{"formula": "H2Zn2O3", "sg": "P-3m1", "xc": "rev-vdW-DF2", "elastic constant C33 [GPa]": 86.84, "elastic constant C44 [GPa]": 16.74, "Poisson's ratio (Hill average)": 0.311}
{"formula": "A15 V3Sn", "case": "(111) plane strained biaxially by -1%", "xc": "DFT (PBEsol)", "calculated band gap [eV]": 0.00, "measured": "unstrained V3Sn (Pm-3n): band gap 0 eV (a metal, no gap)"}
{"formula": "VZr2S3Se3", "sg": "R3", "xc": "rev-vdW-DF2", "volume [Å³/atom]": 21.9}
{"formula": "WRu2Ni", "sg": "P4/mmm", "xc": "DFT (PBEsol)", "bulk modulus [GPa]": 318}
{"formula": "NiCu6Zn", "sg": "P4/mmm", "xc": "DFT (r2SCAN)", "formation energy [eV/atom]": -0.03}
{"formula": "Hf2Ta7C6", "sg": "P1", "xc": "r2SCAN+SOC", "remark": "doubtful: it includes the strain energy of another functional's geometry", "formation energy [eV/atom]": -0.83}
{"formula": "CrPt6Al", "sg": "P4/mmm", "case": "lattice fixed to that of CrPt6In", "xc": "DFT (PBEsol)", "magnetic moment [μB/atom]": 0.32}
{"formula": "MgAu2SiS2Se2", "sg": "C2", "xc": "DFT (r2SCAN)", "remark": "without LO-TO splitting", "highest zone-center phonon [cm-1]": 489}